DFT results

| Crystal | Symmetry | System | Theory | Remark | Result | observed |
|---|---|---|---|---|---|---|
| DyLuNi2Ga4 | Amm2, no. 38 | - | HSE12 | not the ground state | density of states within about 0.2 eV of the Fermi energy 0.293 states/eV per atom; near-E_F spin polarization -15.04 %; maximum atom-resolved spin moment 5.082 Bohr magnetons | - |
| LiYCr2O6 | Pmn21, no. 31 | - | PBE+U | - | maximum atom-resolved spin moment 2.190 Bohr magnetons | - |
| Cr6Ni3Pt | Amm2, no. 38 | at 8 GPa | PBEsol | - | density of states within about 0.2 eV of the Fermi energy 1.211 states/eV per atom | - |
| Zr3TaSi4C8 | P1 | - | optB88-vdW | doubtful: it includes the strain energy of another functional's geometry | formation energy per atom -0.11 eV/atom | - |
| RuBi4Br2 | I4/m | +3% biaxial strain in the (110) plane | vdW-DF-cx | doubtful: the cells may differ in a second way, such as a distortion that only some of them made, so their differences needn't come from the stated change | average electron effective mass 0.59 m₀ | - |
| Li3NbO4 | I-42m, no. 121 | - | r2SCAN-L | - | theoretical smallest valence-to-conduction band gap at the same k-point 5.380 eV | - |
| NiAg2CuO4 | P2/m, no. 10 | - | MS0 | - | density of states within about 0.2 eV of the Fermi energy 0.253 states/eV per atom; near-E_F spin polarization 6.53 %; maximum atom-resolved spin moment 0.947 Bohr magnetons | - |
| PtCo2Pd | P3m1, no. 156 | on the lattice of FeCo2Pd | HSEsol | - | theoretical E_g 0.00 eV | - |
| RbPtO6I | P312, no. 149 | - | r2SCAN | doubtful | directionally averaged hole effective mass (harmonic mean) 6.404 m₀ | - |
| HgPbSe | P4/nmm, no. 129 | - | PET-OMat-S (machine-learned potential) | - | G_VRH 11.20 GPa; modulus of elasticity (Hill average) 27.61 GPa; ν_H 0.233; longitudinal sound velocity v_l (polycrystalline) 1.927 km s⁻¹; polycrystalline transverse sound velocity 1.137 km s⁻¹; Debye temperature from elastic wave velocities 119.2 K | - |
| GeO | Pmma, no. 51 | - | HSE06+D3(BJ) | doubtful | theoretical E_g 0.66 eV | - |
| monoclinic AgCNS | - | -1.5% uniaxial strain along [100] | r2SCAN | - | a 8.532 Å; b-axis lattice constant 8.142 Å; lattice constant c 8.205 Å; crystal density 3.875 g/cm3; ⟨d_NN⟩ 1.525 Å; shortest S–neighbor distance in the first coordination shell 1.638 Å | AgCNS (C2/c): a = 8.792, b = 7.998, c = 8.207 Å (293 K, X-ray diffraction, on the paper's own axes); unstrained AgCNS (C2/c): density = 3.746 g/cm³ |
| LaRuPbSi | P21/m, no. 11 | - | MACE-MPA-0 (machine-learned potential) | - | formation energy per atom -0.65 eV/atom | - |
| rock-salt ThN | Fm-3m, no. 225 | - | AM05 | - | density of states within about 0.2 eV of the Fermi energy 0.488 states/eV per atom; average electron speed at the Fermi level 7.092 10⁵ m/s | - |
| Au2AlGaSe4 | I222 | on the lattice of Au2AlGaS4 | GW (G0W0@HSE06) | - | theoretical smallest valence-to-conduction band gap at the same k-point 1.066 eV | - |
| C2H10N2O5 | P21212, no. 18 | - | rVV10 | - | formation energy per atom -0.87 eV/atom | - |